Simulation summary

With PET-OMAD-S (machine-learned potential), we obtain for ordered GaP0.5Sb0.25As0.25 (space group Cm) (superlattice with 1/1 periodicity) a mean atomic volume of 22.7 Å³/atom. Calculations on CaPbCl4 (space group R-3m) (superlattice with 1/1 periodicity) with PBE yield a conduction-band effective mass of 0.73 m0. With PBE+rVV10L, we obtain for Al2AsPS4Se4 (space group P-4) (superlattice with 2/2 periodicity) a hole effective mass (harmonic mean over directions) of 0.888 m0. With r2SCAN, we obtain for Ni3Sn2Sb2 (space group Cm) a density of electronic states g(E) within roughly 0.4 eV on either side of the Fermi level of 0.393 states/eV per atom. Calculations on a sheet of BiSbSTe2 (two layers, turned 180°, Te over Te) with r2SCAN+rVV10 (remark: doubtful) yield an electron affinity (EA) of 5.52 eV. With r2SCAN, we obtain for hexagonal lanthanum(III) chloride a mean atomic volume of 26.9 Å³/atom. Calculations on tungsten sulfoselenide (space group P3m1) (superlattice with 3/3 periodicity) with vdW-DF-cx yield a computed bandgap energy of 0.77 eV. As measured, WSeS (R3m) has an optical gap of 1.77 eV (film, 1 layer, 295 K, micro-photoluminescence peak). With PBEsol, we obtain for Ni3S2 (space group R32) a density of electronic states g(E) within roughly 0.4 eV on either side of the Fermi level of 0.454 states/eV per atom.